DFT results

Within GGA-PBE, Al4 Co6 Nb1 Ta1 in Pmm2 is found to have a mass per unit volume of 7.955 g cm⁻³, an average distance from each atom to its closest neighbor of 2.541 Å, a lattice constant a of 2.959 Å, a length of lattice vector b of 5.878 Å, a lattice parameter c of 8.825 Å and a ⟨d⟩ from the Nb site to its 14 NNs of 2.734 Å.

Within GGA-PBE, Cd3 S1 Se2 in Imm2 is found to have a mass per unit volume of 5.117 g cm⁻³, an average distance from each atom to its closest neighbor of 2.610 Å, a lattice constant a of 4.320 Å, a length of lattice vector b of 12.97 Å, a lattice parameter c of 6.110 Å and a ⟨d⟩ from the Cd site to its 4 NNs of 2.647 Å.

Within GGA-PBEsol, Al1 As5 Ga3 In1 in C2 (C2 site ordering, fraction of unlike pairs = 50%) is found to have a mass per unit volume of 5.066 g cm⁻³, an average distance from each atom to its closest neighbor of 2.476 Å, a lattice constant a of 5.756 Å, a length of lattice vector b of 28.71 Å, a lattice parameter c of 5.756 Å and an interaxial angle β in the conventional cell of 90.02 degrees.

Cl6 Cs2 Cu1 Ga1 in Fm-3m was studied in GGA-PBEsol, where its mass per unit volume equals 4.206 g cm⁻³, its average distance from each atom to its closest neighbor equals 2.655 Å, its lattice constant a equals 9.886 Å and its ⟨d⟩ from the Cu site to its 6 NNs equals 2.506 Å.

Within PBE+D3(BJ), Mo1 S8 V1 W2 in P-6m2 is found to have a mass per unit volume of 6.228 g cm⁻³, an average distance from each atom to its closest neighbor of 2.388 Å, a lattice constant a of 3.149 Å, a lattice parameter c of 23.94 Å and a ⟨d⟩ from the V site to its 6 NNs of 2.344 Å.

Within PBE+D3(BJ), Hf1 S4 Se2 W2 in Cm is found to have a mass per unit volume of 7.924 g cm⁻³, an average distance from each atom to its closest neighbor of 2.472 Å, a lattice constant a of 12.46 Å, a length of lattice vector b of 3.297 Å, a lattice parameter c of 9.744 Å and an interaxial angle β in the conventional cell of 119.4 degrees.

Experiment gives Cu1 Pt1 (hongshiite, R-3m) a density of 15.63 g/cm³. Cu1 Pt1 in Cmmm was studied in GGA-PBE, where its mass per unit volume equals 15.18 g cm⁻³, its average distance from each atom to its closest neighbor equals 2.612 Å, its lattice constant a equals 2.750 Å, its length of lattice vector b equals 4.632 Å, its lattice parameter c equals 4.443 Å and its ⟨d⟩ from the Pt site to its 14 NNs equals 2.826 Å.

Within r2SCAN+D3(BJ), W2Ta2Se7Te in Pm is found to have a mass per unit volume of 8.899 g cm⁻³, an average distance from each atom to its closest neighbor of 2.562 Å, a lattice constant a of 5.906 Å, a length of lattice vector b of 3.408 Å, a lattice parameter c of 13.07 Å and an interaxial angle β in the conventional cell of 90.08 degrees.

Ca1 O2 Zn1 in Cmmm was studied in r²SCAN, where its mass per unit volume equals 3.756 g cm⁻³, its average distance from each atom to its closest neighbor equals 2.044 Å, its lattice constant a equals 7.891 Å, its length of lattice vector b equals 8.804 Å, its lattice parameter c equals 3.499 Å and its ⟨d⟩ from the Ca site to its 4 NNs equals 2.236 Å.

Within GGA-PBE, Hf1 O6 Sn1 Sr2 in I4/m is found to have a mass per unit volume of 6.831 g cm⁻³, an average distance from each atom to its closest neighbor of 2.188 Å, a lattice constant a of 5.769 Å, a lattice parameter c of 8.304 Å and a ⟨d⟩ from the Sn site to its 6 NNs of 2.083 Å.

Al1 Bi6 Ga5 in Cm was studied in GGA-PBE, where its mass per unit volume equals 6.734 g cm⁻³, its average distance from each atom to its closest neighbor equals 2.786 Å, its lattice constant a equals 16.88 Å, its length of lattice vector b equals 4.561 Å, its lattice parameter c equals 10.85 Å and its interaxial angle β in the conventional cell equals 105.8 degrees.

Within rev-vdW-DF2, C2 Si2 Sn1 Ti1 in P3m1 is found to have a mass per unit volume of 4.758 g cm⁻³, an average distance from each atom to its closest neighbor of 2.076 Å, a lattice constant a of 3.102 Å, a lattice parameter c of 20.67 Å and a mean distance between the Ti site and its first-shell neighbors of 2.673 Å.

In experiments on Al2 Li1 Pt1 (Fm-3m), a = 5.991 Å (diffraction). Al2 Li1 Pt1 in Fm-3m was studied in GGA-PBEsol, where its mass per unit volume equals 7.728 g cm⁻³, its average distance from each atom to its closest neighbor equals 2.614 Å, its lattice constant a equals 6.037 Å and its ⟨d⟩ from the Pt site to its 8 NNs equals 2.614 Å.

Hf3GeO8 in P-4m2 was studied in GGA-PBE, where its mass per unit volume equals 9.190 g cm⁻³, its average distance from each atom to its closest neighbor equals 2.010 Å, its lattice constant a equals 3.533 Å, its lattice parameter c equals 10.66 Å and its ⟨d⟩ from the Ge site to its 4 NNs equals 1.975 Å.

C1 Hf4 P5 Zr2 in Cm was studied in r²SCAN, where its mass per unit volume equals 8.586 g cm⁻³, its average distance from each atom to its closest neighbor equals 2.487 Å, its lattice constant a equals 18.89 Å, its length of lattice vector b equals 3.612 Å, its lattice parameter c equals 6.381 Å and its interaxial angle β in the conventional cell equals 109.2 degrees.

Within GGA-PBEsol, Ba2ZrPbO6 in P4/mmm is found to have a mass per unit volume of 7.315 g cm⁻³, an average distance from each atom to its closest neighbor of 2.275 Å, a lattice constant a of 4.242 Å, a lattice parameter c of 8.441 Å and a ⟨d⟩ from the Pb site to its 4 NNs of 2.121 Å.

Ge1 Hf2 O6 in C2 was studied in GGA-PBE, where its mass per unit volume equals 4.494 g cm⁻³, its average distance from each atom to its closest neighbor equals 1.845 Å, its lattice constant a equals 9.961 Å, its length of lattice vector b equals 6.053 Å, its lattice parameter c equals 6.445 Å and its interaxial angle β in the conventional cell equals 91.77 degrees.

Cr3 Ga1 In1 Mn1 in P4mm was studied in GGA-PBEsol, where its mass per unit volume equals 8.476 g cm⁻³, its average distance from each atom to its closest neighbor equals 2.461 Å, its lattice constant a equals 2.922 Å, its lattice parameter c equals 9.076 Å and its ⟨d⟩ from the In site to its 14 NNs equals 2.870 Å.

ZnSe2 in P63/mmc was studied in PBE+D3(BJ), where its mass per unit volume equals 6.136 g cm⁻³, its average distance from each atom to its closest neighbor equals 2.584 Å, its lattice constant a equals 3.647 Å, its lattice parameter c equals 10.50 Å and its minimum Zn–neighbor distance d_min equals 2.584 Å.

Within r2SCAN+rVV10, B2 Ga1 P1 Sb2 in Amm2 is found to have a mass per unit volume of 5.243 g cm⁻³, an average distance from each atom to its closest neighbor of 2.150 Å, a lattice constant a of 5.556 Å, a length of lattice vector b of 3.411 Å, a lattice parameter c of 24.45 Å and a mean distance between the Sb site and its first-shell neighbors of 2.172 Å.

C3 Hf1 Mo1 Ta1 in C2/m was studied in GGA-PBE, where its mass per unit volume equals 12.01 g cm⁻³, its average distance from each atom to its closest neighbor equals 2.230 Å, its lattice constant a equals 5.502 Å, its length of lattice vector b equals 9.517 Å, its lattice parameter c equals 5.510 Å and its interaxial angle β in the conventional cell equals 109.5 degrees.

Al4 As1 Sb3 in P-4m2 was studied in GGA-PBE, where its mass per unit volume equals 3.994 g cm⁻³, its average distance from each atom to its closest neighbor equals 2.630 Å, its lattice constant a equals 4.324 Å, its lattice parameter c equals 12.19 Å and its ⟨d⟩ from the Al site to its 4 NNs equals 2.646 Å.

Within GGA-PBE, Ag1 Ga2 Li1 Si2 in P-3m1 (at p = 3 GPa) is found to have a mass per unit volume of 5.114 g cm⁻³ and a ΔV/V of -6.049 %.

Experiment gives CdIn2Te4 (tetragonal, I-4) a density of 5.88 g/cm³. CdIn2Te4 (cadmium indium telluride) in Ama2 was studied in r²SCAN, where its mass per unit volume equals 5.541 g cm⁻³, its average distance from each atom to its closest neighbor equals 2.801 Å, its lattice constant a equals 9.005 Å, its length of lattice vector b equals 8.995 Å and its lattice parameter c equals 12.62 Å.

Within GGA-PBE, TlGaTe2 in R-3m is found to have a mass per unit volume of 7.316 g cm⁻³, an average distance from each atom to its closest neighbor of 3.013 Å, a lattice constant a of 4.204 Å, a lattice parameter c of 23.55 Å and a ⟨d⟩ from the Tl site to its 6 NNs of 3.382 Å.

Within GGA-PBEsol, Ag2CuIn in P4/mmm is found to have a mass per unit volume of 9.950 g cm⁻³, an average distance from each atom to its closest neighbor of 2.803 Å, a lattice constant a of 3.964 Å, a lattice parameter c of 4.186 Å and a ⟨d⟩ from the Ag site to its 12 NNs of 2.856 Å.

Sn3As4 in P-43m was studied in DFT-LDA, where its mass per unit volume equals 5.940 g cm⁻³, its average distance from each atom to its closest neighbor equals 2.627 Å, its lattice constant a equals 5.681 Å and its ⟨d⟩ from the Sn site to its 4 NNs equals 2.627 Å.

Ge1 Hf1 O4 in P-6m2 was studied in GGA-PBEsol, where its mass per unit volume equals 3.395 g cm⁻³ and its ⟨d⟩ from the Hf site to its 4 NNs equals 1.936 Å.

Within GGA-PBEsol, Mo1 N2 Ru1 in R-3m is found to have a mass per unit volume of 9.695 g cm⁻³, an average distance from each atom to its closest neighbor of 2.127 Å, a lattice constant a of 3.167 Å, a lattice parameter c of 13.32 Å and a ⟨d⟩ from the Ru site to its 6 NNs of 2.115 Å.

Bi1 Ge2 In3 Te8 in Pm was studied in r²SCAN, where its mass per unit volume equals 6.587 g cm⁻³, its average distance from each atom to its closest neighbor equals 2.876 Å, its lattice constant a equals 7.230 Å, its length of lattice vector b equals 4.171 Å, its lattice parameter c equals 14.44 Å and its interaxial angle β in the conventional cell equals 95.41 degrees.

In experiments on MgF2 (tetragonal, P42/mnm), the density is 3.13 g/cm³. Within GGA-PBE, MgF2 in Pbcn is found to have a mass per unit volume of 3.097 g cm⁻³, an average distance from each atom to its closest neighbor of 1.990 Å, a lattice constant a of 4.648 Å, a length of lattice vector b of 5.627 Å, a lattice parameter c of 5.109 Å and a ⟨d⟩ from the Mg site to its 6 NNs of 2.020 Å.

full-Heusler TaFe2Al in Fm-3m was studied in GGA-PBE, where its mass per unit volume equals 10.23 g cm⁻³, its average distance from each atom to its closest neighbor equals 2.564 Å, its lattice constant a equals 5.921 Å and its ⟨d⟩ from the Ta site to its 8 NNs equals 2.564 Å.